Simulation summary

r²SCAN+rVV10 predicts that C₁₆H₁₄CaN₂O₄(010) surface in #15 (terminated by 2 O over 2 H and 2 H and, on the other side, terminated by 2 H over 2 H and C₂N₂) has a mean surface energy γ of 0.24 J m⁻², an occupied surface-state level above the bulk VBM of 0.11 eV and a mean tensile surface stress averaged over in-plane directions of 0.1 N/m.
r²SCAN gives tetragonal perovskite BaO₃Ti(100) surface (terminated by half a plane of TiO₂ over BaO, from the bulk band edges) a valence band maximum below the vacuum level of 5.88 eV.
r²SCAN gives kyanite (Al₂O₅Si) in #2 a volume of 9.2 Å^3/atom. In the lab, it shows a volume of 9.19 Å³/atom (diffraction).
r²SCAN predicts that As₂SrZn₂(101̄2) surface in #164 (terminated by half a plane of Sr over Zn) has a calculated E_gap at the surface of 0.72 eV.
r²SCAN+rVV10 gives Cu₃F₂O₆Te₂ in #12 an exfoliation energy of 28.7 meV/Å², an exfoliation energy E_exf of 64 meV atom⁻¹ and an ionisation energy of the monolayer of 5.64 eV.
HSE gives As₂Ba₃P₄Sr₃(112̄0) surface in #189 (terminated by Sr over 2 Sr, from the bulk band edges) (remark: The ionisation energy lies outside the usual range, so it may be wrong) a valence band maximum below the vacuum level of 2.10 eV.
r²SCAN predicts that CsCl-type AgLa(100) surface (terminated by Ag over La) has a workfunction of 3.97 eV.
r²SCAN with HSE06 band edges gives an Y vacancy in CuGeS₇Y₃ in #173 (remark: further charges may be stable) an E_ZPL (electron capture, initial charge -2) of 1.51 eV, a relaxation energy for electron capture in charge state -2 of 0.37 eV, an average phonon energy ⟨ħω⟩ for electron trapping at a defect of charge -2 of 24 meV, a Huang–Rhys factor (lower bound) for electron capture in the -2 charge state of 15.5, a classical barrier height E_b for radiationless electron capture at defect charge -2 of 0.87 eV and an emission maximum assuming radiative electron capture by a center of charge -2 of 1.14 eV.
r²SCAN predicts that the (10-11) surface of hexagonal Na3P in P63/mmc (ending in Na over 2 Na) has an E_surf of 0.45 J m⁻².
r²SCAN with HSE06 band edges gives O incorporated on the As sublattice in ordered GaAs₀.₈₇₅P₀.₁₂₅ in #216 (Wyck. 4a, frac. coords. 0 0 0, most defect-favoring growth limit) (remark: further charges may be stable) a formation energy with the Fermi level at midgap of 2.37 eV.
r²SCAN+rVV10 gives Te₃Zr₂(0001) surface in #148 (terminated by half a plane of Zr over 3 Te) an E_surf of 0.75 J m⁻².
r²SCAN with HSE06 band edges gives a Ge vacancy in Ga₂GeO₅ in #63 a zero-phonon line energy E_ZPL for capture of a hole by the defect with charge -2 of 2.78 eV, an E_rel (h⁺ capture at q = -2) of 1.53 eV, an average phonon energy for hole capture in charge state -2 of 42 meV, a lower-bound estimate of the Huang–Rhys parameter S for hole trapping in charge state -2 of 35.9, a classical barrier for nonradiative hole capture in charge state -2 of 0.26 eV and a peak photon energy emitted if hole capture by the -2 charge state is radiative of 1.25 eV.
r²SCAN with HSE06 band edges predicts that interstitial Ga in In3GaO6 in Ia-3 (remark: further charges may be stable) has a triple donor level (3+/2+) above E_v of 2.54 eV, a triple donor level (3+/2+) below E_c of 0.21 eV, a double donor level (2+/+) above E_v of 2.65 eV, a double donor level (2+/+) below E_c of 0.09 eV, a donor level (+/0) above E_v of 2.72 eV and a donor level (+/0) below E_c of 0.02 eV.
r²SCAN with HSE06 band edges predicts that Zn on the N site in N₃VZn₂ in #36 (Wyckoff position 4a at (0, 0.35, 0.85), chemical potentials set by the host's decomposition phases) (remark: further charges may be stable) has a formation energy in the +3 charge state with the Fermi level at the valence band maximum of -0.48 eV, a formation energy in the +2 charge state with the Fermi level at the valence band maximum of 0.42 eV and a formation energy in the +1 charge state with the Fermi level at the valence band maximum of 2.10 eV.
r²SCAN predicts that AsMgPSi(110) surface in #9 (terminated by half a plane of As over Mg) has a mean surface energy γ of 0.89 J m⁻² and a mean tensile surface stress averaged over in-plane directions of 1.3 N/m.
r²SCAN gives AsSc₂Se(101̄4) surface in #166 (terminated by AsSc2Se over AsSc2Se) an outward displacement of the outermost Se atoms relative to the slab centre of 0.12 angstrom and an outward displacement of the outermost As atoms relative to the slab centre of 0.15 angstrom.
r²SCAN predicts that Cu₂Er₂O₅(100) surface in #33 (terminated by half a plane of O over Cu, Er, half a plane of O, O, 2 O, Er, Cu, Cu, Er, 2 O, O, 2 O, Er, Cu, Cu, Er, 2 O, O, 2 O, Er, Cu, Cu, Er, 2 O and O) (remark: 4f levels left out) has a calculated E_gap at the surface of 0.91 eV.
r²SCAN predicts that Ag₈Se₆Sn(110) surface in #31 (terminated by Se over Ag, Ag and Ag) has an isotropic part of the surface stress tensor (positive for tension) of -0.3 N/m.
PBE0 gives the vacancy–Ca complex (V_Al–Ca_Al) in 2H-AlN (remark: Ca_Al–v_Al(-4) may not be converged; Ca_Al–v_Al can rearrange into a lower defect; v_Al can rearrange into a lower defect) an E_bind for (Ca_Al–V_Al)⁴⁻ from Ca_Al⁻ + V_Al³⁻ (> 0 is attractive) of -0.68 eV.
r²SCAN predicts that HfPTi(101̄0) surface in #189 (terminated by Hf over P) has an E_surf of 1.95 J m⁻².
r²SCAN with HSE06 band edges gives AsCd₂P₃Si₂ in #5 a p-type Fermi-level pinning energy relative to the valence band maximum of -0.06 eV and an n-type doping limit (E_CBM − E_F) of 0.03 eV.
r²SCAN gives Crᵢ migration in corundum Al₂O₃ (q = +3, unpaired electrons: 3) (remark: 1 of the search's elastic bands or relaxations gave no result, which could hide a lower path) a migration energy along [0 0 1] of 3.34 eV and a 3D migration energy E_m (upper bound) of 3.79 eV.
r²SCAN gives Au₂Ho₂Sn(001) surface in #136 (terminated by half a plane of Au over 2 Ho) a workfunction of 3.44 eV.
r²SCAN gives C₂O₆RbSm(110) surface in #15 (terminated by O over Rb) (remark: 4f levels left out) an occupied surface-state level above the bulk VBM of 0.64 eV and an isotropic part of the surface stress tensor (positive for tension) of 0.8 N/m.